Computed values

formula; symmetry; method; E_form [eV per atom]; lab value
Zn3H2Cl4; Fdd2; HSE06; -0.8; -
In3GaN4; Pmn21; r2SCAN+rVV10; -0.3; -
Re3Ni; Pm-3m; PBEsol; 0.0; -
ScZr2N3; I4/mmm; r2SCAN; -2.0; -
KLiBa2Ag2Te6; Pmmn; r2SCAN+rVV10; -1.1; -
Be12SiB6; P1; r2SCAN; 0.0; -
TaPt2; Cmcm; revTPSS; -0.7; -
Sc3ZnC; Pm-3m; r2SCAN; -0.5; -
Zn2GeO4; R-3; HSE06; -1.7; -
rock-salt magnesium selenide; -; r2SCAN; -1.5; formation enthalpy = -293 kJ/mol, or -1.52 eV/atom (powder, tabulated experimental enthalpy)
Rb2WO2F4; P-1; r2SCAN; -2.9; -
SbSe; P-3m1; vdW-DF-cx; -0.2; -
SrCaHgGe; P4/nmm; r2SCANh; -0.7; -
KBeH3; P63/mmc; r2SCAN; -0.2; -
La3Rh2As2O4; I4/mmm; r2SCAN; -2.5; -
Zr3Ta2CuSn3; P63/mcm; r2SCAN; -0.4; -
Re4Os2Ir; P21/m; r2SCAN; -0.2; -
thallium indium diselenide; R3m; r2SCAN; -0.7; -
HgSi2O5; P-1; r2SCAN0; -2.4; -
Sn2SbAs; R-3m; PBEsol; 0.0; -
CdGa2SnP4; P-42m; r2SCAN+rVV10; -0.3; -
Sr2AlNbO6; Fm-3m; HSE06; -3.1; -
pyrite-type germanium dioxide; -; r2SCAN; -1.6; GeO2 (phase not stated): formation enthalpy = -580 kJ/mol (298 K)
K5InSe4; Pmn21; r2SCAN+rVV10; -1.3; -
1T-zirconium diselenide; P-3m1; optB86b-vdW; -1.4; -
indium monosulfide; Pbca; r2SCAN+rVV10; -0.7; InS (Pnnm): formation enthalpy = -33.6 kcal/mol (298 K, combustion calorimetry)
TmHF2; Pnma; r2SCAN; -3.2; -
CoIr2Sn3; Amm2; r2SCAN; -0.1; -
GaSiAs; P212121; r2SCANh; 0.0; -
Au6Ge5S9; P2221; r2SCAN+rVV10; -0.2; -
NdRuO3 perovskite; -; r2SCAN; -2.4; -
GaSe; C2/m; r2SCAN+rVV10; -0.7; GaSe (phase not stated): formation enthalpy = -161.2 kJ/mol